First-principles data

BaSi₈ (P-3m1) by r2SCAN → E_f -0.08 eV atom⁻¹
CuBr₂Cl₅ (P2/c) by r²SCAN+rVV10 → calculated band gap 0.32 eV
Pt₂ReW (P4/mmm), wavelength: 633, thickness: 10 by PBE, from the optical spectrum → ħω_p (Drude) 5.53 eV
Al₂BeV (I4/mmm) by r2SCAN → calculated band gap 0.00 eV
PbIn₂Ni₃ (P6/mmm) by r²SCAN+rVV10 → volume 17.2 Å³ per atom
SnRb₂O₃ (Cmcm) by r²SCAN+rVV10 → volume 18.8 Å³ per atom
InLi₃O₃ (P-31m) by r²SCAN+rVV10 → density ρ 4.39 g/cm³, E_compound − E_competing phases 72 meV atom⁻¹, cohesive energy Ec 4.22 eV atom⁻¹; vs experiment: InLi3O3 (P-3c1): density = 4.4 g/cm³ (single crystal, X-ray density, X-ray diffraction)
K5CdAs2 (P-3m1) by r²SCAN+rVV10 → net spin moment 0.00 Bohr magnetons per atom
La₃S₄ (I-43d) by PBEsol, Reuss's bound at 300 K → BR (300 K, PBEsol) 79.6 GPa; vs experiment: bulk modulus = 71.3 GPa (experimental value quoted in Table 1)
BiSb(AsO4)2 (Pm) by r2SCAN → net spin moment 0.00 Bohr magnetons per atom
TiOF (Pmmn) by rev-vdW-DF2 → net spin moment 0.00 Bohr magnetons per atom
Ta₄SrO₁₁ (P6₃22) by r2SCAN → volume 13.1 Å³ per atom; vs experiment: volume = 13.05 Å³/atom (295 K, diffraction)
beta-TiLi₂O₃ by r2SCAN → r2SCAN-calculated ε_inf 4.34
Zr₃Ac₂O₉ (Pmma) by HSE06 → calculated band gap 5.14 eV
ZnK₂F₄ (I4/mmm) by rev-vdW-DF2 → volume 15.6 Å³ per atom; vs experiment: volume = 15.42 Å³/atom (diffraction)
CoSc₃C₄ (Immm) by r2SCAN → E_f -0.54 eV atom⁻¹
Cu₂TlSe₂ (I4/mmm) by PBEsol with the coupling to phonons → Sommerfeld constant γ 6.43 mJ/(mol K²)
AlTlS₂ (Pnma) by r²SCAN+rVV10 → net spin moment 0.00 Bohr magnetons per atom
Al₃Mg₄Ge₄ (C2/m) by r2SCAN → hyperbolic window width ΔE 0.00 eV, C* (CIE L*C*h) 7, CIE L* 80, a* -2, b* color value (+ yellow, − blue) -7, lowest of the three principal plasma energies 3.23 eV
GaCuTi (P6₃/mmc) by r²SCAN+rVV10 → volume 14.2 Å³ per atom
AuMg₂Ca (Cmcm) by isotropic Eliashberg theory in PBEsol → isotropic Eliashberg Tc 0.0 K
BePd₆Er₂ (Fm-3m) by PBEsol, Reuss's bound at 300 K → BR (300 K, PBEsol) 143.8 GPa
Y2O2(CN2) (P63/mmc) by r2SCAN → volume 13.9 Å³ per atom
AlOsC₅N₅ (Imm2) by r²SCAN, of the electrons alone, at long wavelengths → birefringence magnitude 0.066, optical refractive index 1.721
Tc₂C (P-31m) by r2SCAN → density ρ 9.86 g/cm³, E_compound − E_competing phases 172 meV atom⁻¹, cohesive energy Ec 6.62 eV atom⁻¹, density of states at the Fermi level 0.80 per eV per atom
MgSr₇ (P4/mmm) by anisotropic Eliashberg theory in PBEsol → Tc obtained by solving the anisotropic Eliashberg equations 0.5 K
FeB-type TiB by r2SCAN → E_f -0.89 eV atom⁻¹; vs experiment: formation enthalpy = -160.25 kJ/mol (298 K)
GaTiZr (P6₃/mmc) by PBEsol → volume 17.7 Å³ per atom
rhombohedral Bi₂Se₃ (R-3m) by r²SCAN+D4 → net spin moment 0.00 Bohr magnetons per atom
MnMgB₄ (Cmmm) by r2SCAN → volume 8.7 Å³ per atom
NiLiAsH (P-6m2) by r2SCAN → net spin moment 0.00 Bohr magnetons per atom
CoLaGe₂Si (I4mm) by phonons alone in r²SCAN, at 300 K → electron mean free path λ at 300 K (r2SCAN) 9.1 nm